DFT results

r2SCAN predicts that Sc2O2(SO4) (I-42m) has a V/N of 10.8 A^3/atom.
r²SCAN+U gives Sr2CrTcO6 (C2/m) a V/N of 11.8 A^3/atom.
r2SCAN predicts that CsRh3PbS2 (R-3m) has a V/N of 26.6 A^3/atom.
r2SCAN gives Yb2U3O2N3 (I4/mmm) a V/N of 14.4 A^3/atom.
r²SCAN+D3 gives Mg(OH)2·H2O (P1) a V/N of 7.4 A^3/atom.
PBE gives NiPd3Pt2Si3 (Amm2) a V/N of 14.1 A^3/atom.
r2SCAN predicts that V2CAs (P6_3/mmc) has a V/N of 11.8 A^3/atom.
r2SCAN predicts that Sr2Mn2SbAs3 (Imm2) has a V/N of 24.5 A^3/atom.
r²SCAN+D4 predicts that C3S2Cl4 (P21/m) has a V/N of 20.7 A^3/atom.
r²SCAN+U gives 3R-silver chromite a V/N of 12.0 A^3/atom. Measurements on it find a volume of 11.90 Å³/atom (diffraction).
r²SCAN+U gives RbAgCrF6 (F-43m) a V/N of 16.8 A^3/atom.
r2SCAN predicts that W2Re3Co3B4 (Pm) has a V/N of 10.5 A^3/atom.
r²SCAN+rVV10 gives Li8PaO6 (R-3) a V/N of 9.8 A^3/atom.
r2SCAN gives cesium hexafluoroosmate(V) (F-43m) a V/N of 23.9 A^3/atom.
r²SCAN+rVV10 predicts that K4CrAsP2 (I4/m) has a V/N of 27.3 A^3/atom.
r²SCAN+U gives magnesium molybdate (C2/m) a V/N of 19.2 A^3/atom.
r²SCAN+U predicts that AcScO3 (Pnma) (no spin) has a V/N of 13.9 A^3/atom.
PBE gives AuAsO4 (C2/c) a V/N of 16.7 A^3/atom.
r2SCAN predicts that layered hexagonal MgMoN2 has a V/N of 9.8 A^3/atom. When MgMoN2 (P63/mmc) is measured, the volume is 9.68 Å³/atom (298 K, diffraction).
r²SCAN+U gives Cr2B2O5 (Cmmm) a V/N of 19.1 A^3/atom.
HSE06 predicts that BeCN2 (I-4m2) has a V/N of 9.5 A^3/atom.
r2SCAN predicts that cesium hexachloroantimonate (R-3m) has a V/N of 32.1 A^3/atom.
r²SCAN+U predicts that MnOF (Pnma) has a V/N of 12.8 A^3/atom.
PBE predicts that Na3CoO3 (P-1) has a V/N of 14.2 A^3/atom. Experimentally, it has a volume of 13.78 Å³/atom (diffraction).